La₆YS₈ (space group I4/mmm) by PBEsol -> density of states within about 0.4 eV of the Fermi level 0.455 states/eV per atom
rhombohedral BaTiO3 (space group R3m) by LDA -> mean electron mass 0.71 electron masses [observed: BaTiO3 (P4mm): electron mass 6.5 m_e]
In₃GaTeSe₃ (space group Cm), Bi(Te) (next to 3 In), 1 in 6 by r²SCAN+D3(BJ) -> substitution energy 1.45 eV
Y₁₀In₃Sn₃ (space group P6̄2m), Pb(Sn), 1 in 6 by r²SCAN+SOC -> density of states within about 0.4 eV of the Fermi level 0.715 states/eV per atom
Y₂Ga₃Al₃ (space group R3̄m), Y(Ga)×, 32-atom cell, from the pure elements by HSE06 (remark: doubtful: it includes the strain energy of another functional's geometry) -> defect formation energy 0.29 eV
MgNbZn2 (space group P4/mmm), (110) surface, 6.2 Å film by LDA (remark: doubtful: it includes the strain energy of another functional's geometry) -> surface energy 1.70 J/m²
YCr₂O₆ (space group P3̄1m) by PBEsol -> volume 11.1 Å³ per atom
Au₇Cd₂Ag (space group Cm) by vdW-DF (remark: doubtful: it includes the strain energy of another functional's geometry) -> energy of mixing from Au7Ag3 and Au7Cd3 in the C2/m structure -7.453 meV/atom
Ti5NbC3N3 (space group P3m1), neutral Ti-on-Nb antisite, 48-atom cell by r²SCAN -> density of states within about 0.4 eV of the Fermi level 0.330 states/eV per atom
YbNi₂Sn (space group Pm3̄m) by HSE06 -> volume 17.5 Å³ per atom [observed: YbNi2Sn (Fm-3m): volume 16.04 Å³/atom (diffraction)]
Ca₃Pd₂Au(110) slab (space group P4/mmm), 4.9 Å film by HSE06 (remark: doubtful: it includes the strain energy of another functional's geometry) -> surface energy 0.63 J/m²
LaRh₂NiGa₄ (space group R3̄m) by PET-OMat-S (machine-learned potential) (remark: without LO-TO splitting) -> top optical phonon 210 cm⁻¹
Ga₄P₂AsSb (space group Pm), Sb(As)×, 32-atom cell, from the pure elements by LDA -> defect formation energy 0.56 eV
AgZn₂GaS₄(100) slab (space group I4̄2m), 11.0 Å film by PBEsol -> calculated smallest direct gap 1.556 eV
full-Heusler MnCo₂Ge by PBEsol -> density of states within about 0.4 eV of the Fermi level 0.404 states/eV per atom, spin polarisation near the Fermi level 58.85 %, largest spin moment on one atom 2.998 μB, magnetocrystalline anisotropy (positive for an easy axis) 0.000 meV/atom, magnetocrystalline anisotropy per volume (positive for an easy axis) 0.000 MJ/m³, orbital moment of the most magnetic element 0.016 μB [observed: ordered moment 3.61 μB (for Mn, spin moment, neutron scattering)]
Zr₂TiVC₄(112̄0) slab (space group R3m), 4.7 Å film by r²SCAN -> density of states within about 0.2 eV of the Fermi level 0.366 states/eV per atom
CuAgC8N6 (space group Cm) by HSE06+D3 -> density 2.374 g/cm³, mean distance to the nearest neighbour 1.296 Å, lattice constant a 11.82 Å, lattice constant b 7.841 Å, lattice constant c 5.981 Å, β of the conventional cell 117.4 °
Ba3ZrFe2O9 (space group P-3m1), Ca substituting for Ba (site 2 of 2), 1 in 9 by MS1 -> net spin moment of the cell 24 μB
AlSCl, neutral Cl-on-S antisite in a sheet, 36-atom cell by HSEsol (remark: doubtful) -> net spin moment of the cell 1 μB
B1 BaO, P(O), 1 in 16 by r²SCAN -> lattice constant a 5.615 Å, mean distance from the doped site to its 6 nearest neighbours 3.014 Å, change in volume per atom 3.909 %
Cs4AgI3 (space group Cmmm), Te substituting for I (site 2 of 2), 1 in 12 by PET-OMat-S (machine-learned potential) -> substitution energy 1.77 eV
MoWTl₂O₈ (space group Immm) by PBEsol+DMFT -> largest lasting moment of a d shell in the paramagnet 0.678 μB, largest instantaneous moment of a d shell 1.693 μB, mass enhancement of the quasiparticles 1.600
Ca4Ag2ZnGa (space group R-3m), (11-20) surface, 5.1 Å film by HSE06 -> density of states within about 0.2 eV of the Fermi level 0.649 states/eV per atom
Sn₆SiO₈ (space group I4̄m2), W(Sn), 1 in 12 by LDA (remark: doubtful: the moment doesn't fit the electron count, so bands are partly filled on this k-mesh) -> calculated gap between filled and empty levels 0.000 eV